With HSE06, we obtain for BaPbSeTe [R3m] a calculated smallest direct gap of 2.251 eV.
Calculations on Hf₃Si₂GeN₈ [Cm] (pressure: 10 GPa) with HSE06 yield a calculated smallest direct gap of 1.852 eV.
Calculations on C₁₈H₁₂ [C2/c] (pressure: 1 GPa) with HSE06+D3 yield a calculated smallest direct gap of 3.179 eV and a hole mass (harmonic mean over directions) of 1.679 m_e. When C18H12 (C2/c) at ambient pressure is measured, the optical gap is 3.3 eV (20 K, transmission EELS).
Calculations on Mg₂Cu₄SiGeS₆Se₂ [Cm] (pressure: 5 GPa) with LAK yield a calculated smallest direct gap of 1.671 eV.
Calculations on C₈H₆Se₂ [P2₁/c] (constrained to the C₈H₆S₂ lattice) with TM yield a calculated smallest direct gap of 2.395 eV.
With GW (G0W0@r2SCAN), we obtain for Ga₃Al₄P₆As [R3m] a calculated smallest direct gap of 2.632 eV.
Calculations on CuCd₂GaS₄ [I-42m] (-1.5% uniaxial deformation along [001]) with GLLB-SC yield a calculated smallest direct gap of 2.042 eV.
With MS-PBEl, we obtain for alpha-vanadium pentoxide (applied [001]–[010] shear of +4.5%) a calculated smallest direct gap of 2.292 eV. In experiments on unstrained V2O5 (Pmmn), the smallest direct gap is 2.3 eV (powder, diffuse reflectance).
With r2SCANh, we obtain for SrCa₂TeN₄ [Pmn2₁] a calculated smallest direct gap of 2.863 eV and a median energy of the optical transitions of 7.456 eV.
With HSE06, we obtain for MgCd₄S₄Te [R3m] (+1.2% uniaxial deformation along [0001]) a calculated smallest direct gap of 0.758 eV, an energy relative to the unstrained cell of 0.811 meV/atom and a uniaxial stress, positive in tension of 0.816 GPa.
With BEEF-vdW, we obtain for LuMoN₃ [Ama2] a calculated smallest direct gap of 1.532 eV.
With DSH, we obtain for In₂Al₂Se₃Te [Pm] a calculated smallest direct gap of 1.736 eV.
With vdW-DF3-opt2, we obtain for C₆H₁₄N₂O₁₀ [P-1] a calculated smallest direct gap of 2.544 eV.
With vdW-DF2, we obtain for MgCdPbHgSe₄ [I-4] (pressure: 3 GPa) a calculated smallest direct gap of 1.386 eV.
With GW (G0W0@PBE), we obtain for PdSBr [C2/m] a calculated smallest direct gap of 1.647 eV.
With WC, we obtain for Na2AuGaF6 [C2/m] (+1% biaxial strain in the (100) plane, other dimensions held) a calculated smallest direct gap of 3.130 eV.
With r2SCAN, we obtain for Pb₂Hf₇O₁₆ [R-3] a calculated smallest direct gap of 4.127 eV.
With GLLB-SC, we obtain for Pb₂Cd₂SSe₃ [Cm] (pressure: 3 GPa) a calculated smallest direct gap of 1.386 eV.
Calculations on gold(III) chloride [P2₁/c] (+2.25% biaxial strain parallel to (001)) with GW (G0W0@r2SCAN) yield a calculated smallest direct gap of 3.340 eV and a median energy of the optical transitions of 8.050 eV.
With TPSS, we obtain for BaPdCl₆ [R-3m] a calculated smallest direct gap of 0.791 eV.
With HSE06, we obtain for Ag₃TaSSe₃ [R3m] (+2% equibiaxial strain in (11-20), other strain components zero) a calculated smallest direct gap of 3.049 eV, a hole mass (harmonic mean over directions) of 0.733 m_e, an energy relative to the unstrained cell of 3.143 meV/atom and a mean in-plane stress, positive in tension of 0.843 GPa.
With rev-vdW-DF2, we obtain for InAlSe₃ [Cmc2₁] (+1.5% biaxial strain parallel to (010)) a calculated smallest direct gap of 0.837 eV.
With HSE06+D3, we obtain for La4SiGeBr4 [P2/m] a calculated smallest direct gap of 0.739 eV.
Calculations on magnesium cyanamide [R-3m] (-1.5% equibiaxial strain in (11-20), other strain components zero) with M06-SX yield a calculated smallest direct gap of 6.130 eV.